Simulation summary

Crystal & Space group & Case & Theory & Remark & Result & experiment \\
\hline
Ti9C7Bi2 & P-3m1, no. 164 & - & r2SCAN & - & cell volume per atom 12.6 Å³ per atom & - \\
WRe4C3 & P-6m2, no. 187 & Cu as a dilute alloying solute & PBEsol & - & Cu solution energy E_sol 2.79 eV; solution energy of Cu referenced to its chemical potential at saturation 2.79 eV; volume change per Cu solute atom -1.1 Å³; heat of solution at saturation minus that from the element 0.00 eV & - \\
kesterite Ag2CdSnS4 & - & (100) face & the study of adsorption in HSE06+D4 (starting from r2SCAN+rVV10's structures) & - & ΔE_ads of O (HSE06-D4) 1.93 eV; ΔE_ads of S (HSE06-D4) -0.05 eV; HSE06+D4 adsorption energy difference (O minus S) 1.98 eV & - \\
BeCo2Al6O12 & R-3m, no. 166 & - & r2SCAN+U & - & largest atomic magnetic moment 2.59 μ_B; saturation magnetization 0.00 T; energy of the lowest non-ferromagnetic order relative to the ferromagnetic state -6 meV per magnetic atom & - \\
Sc6Sn2B & Fm-3m, no. 225 & - & r2SCAN & - & cell volume per atom 21.4 Å³ per atom & - \\
LiCa2Ni2 & R-3m, no. 166 & - & r2SCAN & the magnetic order is undecided & largest atomic magnetic moment 0.20 μ_B; saturation magnetization 0.04 T; magnitude of the spin polarization at the Fermi level 43 %; energy of the lowest non-ferromagnetic order relative to the ferromagnetic state 1.2 meV per magnetic atom & - \\
dolomite-type CaSn(BO3)2 & - & - & r2SCAN & - & computed bandgap 4.72 eV & - \\
K2Sn2W3O12 & I213 & - & r2SCAN & - & B0 19 GPa & - \\
Sc2Nb5Ga3Al20 & Cmmm, no. 65 & - & r2SCAN & - & shear modulus G 97 GPa; Young's modulus 228 GPa & - \\
K2NaMoO5 & Pbcm, no. 57 & (102) face, on: anion & r2SCAN+U & - & ΔE_H* (anion site) -2.74 eV & - \\
CsCa3Pt & P21/c, no. 14 & (100) face & r2SCAN & - & surface energy 0.07 J/m2 & - \\
Cs2InGaF6 & R3, no. 146 & (11-20) face & r2SCAN+rVV10 & - & surface energy 0.29 J/m2 & - \\
RbSrBO3 & P213 & - & r2SCAN & - & heat of formation -2.68 eV per atom & - \\
Rb2Hf6N9 & P-31m, no. 162 & - & r2SCAN & - & heat of formation -1.55 eV per atom & - \\
MgIn10Se8S8 & R-3m, no. 166 & - & r2SCAN+rVV10 & - & cell volume per atom 24.5 Å³ per atom & - \\
CsTi2W7Si18N36 & P-6m2 & - & r2SCAN & - & heat of formation -1.14 eV per atom & - \\
KLaS2 & R-3m & - & HSE06 & - & computed direct band gap 3.79 eV; computed band gap including spin-orbit coupling 3.44 eV & KLaS2 (R-3m): band gap 3.82 eV (doped, band edge in photoluminescence excitation) \\
strontium orthoplumbate (Sr2PbO4) & Pbam, no. 55 & - & r2SCAN & - & B0 104 GPa & - \\
Nb6IrSn & Pm-3, no. 200 & - & r2SCAN & - & heat of formation -0.31 eV per atom & - \\
ThTaMoO6 & P21/c, no. 14 & - & r2SCAN+U+rVV10 & - & ρ 8.49 g/cm3 & - \\
CoSiTe & P21/c & (100) surface, slab: large & the study of adsorption in HSE06 (starting from r2SCAN+rVV10's structures) & - & CO adsorption energy (HSE06) -1.73 eV & - \\
hexagonal Laves phase Mn2Co3Ge & P63/mmc, no. 194 & - & r2SCAN & - & cell volume per atom 12.8 Å³ per atom & - \\
CaHf4N6 & Cmcm, no. 63 & - & PBEsol & - & ρ 10.18 g/cm3; energy relative to competing phases -8 meV atom⁻¹ & - \\
HfCu6Ga4Al2 & Immm, no. 71 & - & PBEsol & - & cell volume per atom 13.7 Å³ per atom & - \\
TiVO4 & C2/m, no. 12 & - & r2SCAN+U+rVV10 & - & shear modulus G 62 GPa; Young's modulus 168 GPa & - \\
K2CaAu3As3 & P63/mmc & - & r2SCAN & - & heat of formation -0.64 eV per atom & - \\
tricalcium orthophosphate (Ca3(PO4)2) & P-1, no. 2 & - & DD-r2SCANH & - & offset of the lowest direct gap above the band gap computed with DD-r²SCANH 0.07 eV & - \\
(CO2)(TeF6) & R-3, no. 148 & (3-1-21) face & r2SCAN+rVV10 & - & surface energy 0.10 J/m2 & - \\
BeSnAsP & Cc, no. 9 & - & HSE06 & - & heat of formation -0.27 eV per atom & - \\
BaSrCa5Bi2SiO6 & Cmcm, no. 63 & - & r2SCAN & - & ρ 4.75 g/cm3; energy relative to competing phases 25 meV atom⁻¹; E_coh 5.14 eV per atom & - \\
Sn2Cl3F5 & C2/c, no. 15 & - & r2SCAN & - & cell volume per atom 24.9 Å³ per atom & - \\
Ca4MgSe5 & I4/m & - & r2SCAN+rVV10 & - & B0 56 GPa & - \\